DFT results

MnCoPt (space group P3m1) by DFT (r2SCAN) -> N(E) within ~0.2 eV of E_F 0.722 states/eV per atom, mean carrier speed at the Fermi energy 4.165 10⁵ m/s, spin polarisation of the electronic states near the Fermi level -62.78 %, largest local magnetic moment (spin contribution) 3.826 μB
wurtzite aluminum antimonide (space group P63mc, No. 186), biaxially strained by +1% in the (11-20) plane by AM05 -> volume 30.1 Å^3/atom [lab value: unstrained AlSb (F-43m): volume 28.86 Å³/atom (diffraction)]